DFT results

* (110)-oriented indium monoantimonide surface, 9.2 Å film: WC calculated energy band gap 0.77 eV; vs experimental value: bulk InSb (F-43m): band gap 0.16 eV
* monoclinic BiPTa2O4S4 (Cm), 2D form, 2 layers: PET-OMAD-S+D3(BJ) (machine-learned potential) energy of cleavage 0.59 J m⁻²
* manganese thiophosphate, 2D form: BLYP (remark: not the ground state) total magnetic moment per atom 0.92 Bohr magnetons per atom
* (010)-oriented orthorhombic vanadium(IV) oxide surface (Pnma), 7.7 Å film: PBE vacuum work function 4.76 eV; vs experimental value: VO2 (P21/c): work function 4.81 eV
* (11-20)-oriented trigonal Ge5Si surface (P3m1), 6.1 Å film, hydrogen-capped: PBE excess energy per unit surface area vs. the bulk and free H2 molecules 0.294 J m⁻²
* rhombohedral Y3Pd4 (R-3), neutral N in an interstitial position, 28-atom cell: r2SCAN maximum host-atom displacement 0.196 Å
* hexagonal zirconium disulphide (P63mc): PBE+D3(BJ) formation energy per atom -1.66 eV per atom; vs experimental value: ZrS2 (P-3m1): formation enthalpy -135.3 kcal/mol (298 K)
* monoclinic Ti3GaAl2 (P2/m): MACE-MPA-0 (machine-learned potential) formation energy per atom -0.44 eV per atom